We ran revPBE on Au4CuAgSn6 in P3m1, No. 156 ([0001] axis strained uniaxially by +1.5%) and found that its theoretical band gap is 0.00 eV.

We ran PBE on HfNbCN in R3m, No. 160 (-1.5% [0001] uniaxial strain, lateral dimensions fixed) and found that its theoretical band gap is 0.00 eV.

When PbSnP2 in P3m1, No. 156 is calculated with GW (G0W0 from PBE), the theoretical band gap is 0.81 eV.

We ran PBE+D3(BJ) on Mo2S3Se in P3m1, No. 156 (+3% equibiaxial strain in (0001)) and found that its theoretical smallest direct gap is 1.008 eV.

When HfZrN in Cmmm, No. 65 is calculated with SevenNet-l3i5 (machine-learned potential), the lowest optical phonon at the zone centre (negative if imaginary) is 38.28 cm⁻¹.

We ran MACE-MPA-0 (machine-learned potential) on VWMoSi6 in Fmm2 and found that its formation energy is -0.44 eV/atom.

We ran rVV10 on h-BN (+1.5% [1-100] uniaxial strain, lateral dimensions fixed) (remark: doubtful) and found that its hole mass (harmonic mean over directions) is 1.064 m_e.

We ran LDA on CdZnO2 in Pmn21, No. 31 (remark: doubtful: the gap is so narrow that the bands may be crossed or inverted) and found that its theoretical band gap is 0.02 eV.

Experimentally, unstrained SiO2 (P3221) has a volume of 12.56 Å³/atom (298 K, diffraction). When SiO2 in Pna21 (+2.4% uniaxial strain along [001]) is calculated with PBEsol, the volume is 15.3 Å³/atom.

We ran LDA on WTiS2Te2 in P-6m2, No. 187 (under an applied pressure of 6 GPa) and found that its density of states within about 0.2 eV of the Fermi level is 0.606 states/eV per atom and its largest spin moment on one atom is 0.000 μB.

When MgZn2O3 in P3m1, No. 156 (under an applied pressure of 12 GPa) is calculated with rev-vdW-DF2, the electron effective mass is 0.23 m_e.

We ran PBEsol on Mg2SnGeO6 in R3, No. 146 and found that its theoretical band gap is 3.19 eV.

We ran GFN1-xTB (tight binding) on GeSi3 in C2/m and found that its lowest optical phonon at the zone centre (negative if imaginary) is 78.05 cm⁻¹.

We ran r²SCAN on a two-dimensional structure of SnGeO2 and found that its electron effective mass is 0.92 m_e.

When BiPb2TaO6 in C2/m is calculated with r²SCAN, the hole mass (harmonic mean over directions) is 0.478 m_e.

We ran PBEsol on Ba3TaTi2O9 in Cmmm, No. 65 ([001] axis strained uniaxially by -1%) and found that its volume is 12.8 Å³/atom.

We ran PBEsol on Mn3WP2As2 in Pm (+3.6% biaxial strain in the (001) plane, other dimensions held) and found that its density of states within about 0.2 eV of the Fermi level is 0.502 states/eV per atom, its spin polarisation near the Fermi level is -21.50 %, its largest spin moment on one atom is 2.174 μB, its energy relative to the unstrained cell is 37.39 meV/atom and its mean in-plane stress, positive in tension is 11.21 GPa.

When IrO2 in Pa-3, No. 205 is calculated with r²SCAN, the density of states within about 0.4 eV of the Fermi level is 0.616 states/eV per atom, the shear modulus (Hill average) is 156.9 GPa, the Young's modulus (Hill average) is 405.8 GPa, the elastic constant C11 is 504.8 GPa, the elastic constant C12 is 237.7 GPa and the elastic constant C44 is 174.7 GPa.

We ran SevenNet-l3i5 (machine-learned potential) on CsLiCrO4 in F-43m, No. 216 and found that its bulk modulus is 26 GPa.

When Hg2STe in P63mc, No. 186 is calculated with PBEsol+D3(BJ), the volume is 29.0 Å³/atom.

When Hf3TiO8 in P-43m is calculated with MACE-MPA-0+D3(BJ) (machine-learned potential), the volume is 10.7 Å³/atom.

We ran r²SCAN on SnSi3 in P3m1, No. 156 ([1-100] axis strained uniaxially by +3.6%) and found that its lattice constant a is 4.125 Å, its lattice constant c is 6.658 Å, its density is 3.514 g/cm³, its mean distance to the nearest neighbour is 2.430 Å, its shortest distance from Sn to its first shell of neighbours is 2.542 Å and its longest distance from Sn to its first shell of neighbours is 2.611 Å.

When WVN2 in Pmma, No. 51 is calculated with PBE, the volume is 9.5 Å³/atom.

Experiment gives unstrained Si3N4 (P63/m) a volume of 10.39 Å³/atom (150 K, diffraction). When gamma-Si3N4 (-0.5% equibiaxial strain in (001)) is calculated with PBE, the volume is 8.4 Å³/atom.

When NbSe2F in Amm2, No. 38 is calculated with PBEsol, the volume is 26.6 Å³/atom.

As measured, Nb3Ga (Pm-3n) has a = 5.172 Å (A15). We ran r²SCAN on A15 Nb3Ga in Pm-3n, No. 223 and found that its density is 8.414 g/cm³, its mean distance to the nearest neighbour is 2.657 Å, its lattice constant a is 5.162 Å and its mean distance from the Nb site to its 14 nearest neighbours is 2.999 Å.

As measured, unstrained AgCl (NaCl type, Fm-3m) has a = 5.56 Å. As measured, unstrained AgCl (cerargyrite, NaCl type, Fm-3m) has a density of 5.5 g/cm³. We ran PBEsol on rock-salt AgCl (+0.8% equibiaxial strain in (111)) and found that its lattice constant a is 5.449 Å, its density is 5.885 g/cm³, its mean distance to the nearest neighbour is 2.725 Å, its shortest distance from Ag to its first shell of neighbours is 2.725 Å, its longest distance from Ag to its first shell of neighbours is 2.725 Å and its strain normal to the (111) plane is -1.372 %.

We ran rev-vdW-DF2 on Sn8C7Ge in P3m1, No. 156 (+0.8% equibiaxial strain in (0001)) and found that its lattice constant a is 3.662 Å, its lattice constant c is 24.49 Å, its density is 6.458 g/cm³, its mean distance to the nearest neighbour is 2.229 Å, its shortest distance from C to its first shell of neighbours is 2.197 Å and its longest distance from C to its first shell of neighbours is 2.230 Å.

When W3GeSi5 in Cm, No. 8 (+3% [010] uniaxial strain, lateral dimensions fixed) is calculated with PBE (remark: doubtful), the density of states within about 0.2 eV of the Fermi level is 0.108 states/eV per atom.

When a two-dimensional structure of WMoTe4 is calculated with PBEsol, the lattice constant a is 3.494 Å, the lattice constant b is 6.052 Å, the mean distance to the nearest neighbour is 2.708 Å and the height between the outermost atoms is 3.618 Å.

As measured, AlP (zincblende, F-43m) has a static permittivity of 9.8. When wurtzite AlP is calculated with PBE, the static dielectric constant is 10.4.

As measured, Sn3N4 (Fd-3m) has a bulk modulus of 149 GPa (γ, spinel, equation of state). We ran PET-OMat-S (machine-learned potential) on gamma-Sn3N4 and found that its bulk modulus is 154 GPa.